dicalcium nitride in R-3m | HSEsol | bulk modulus 38 GPa; vs measured: bulk modulus 45 GPa (synchrotron powder XRD in a diamond-anvil cell at room temperature)
Ba2YCu3O7 in Pmmm | r2SCAN+rVV10, Reuss's bound, as under hydrostatic pressure | bulk modulus 129 GPa; vs measured: bulk modulus 125 GPa (adiabatic; optimal oxygen content, O7-δ)
hexagonal CrH in P63/mmc | optB88-vdW | bulk modulus 248 GPa; vs measured: bulk modulus 248 GPa (298 K, DAC XRD compression)
wurtzite-derived beryllium silicon nitride | LDA | bulk modulus 239 GPa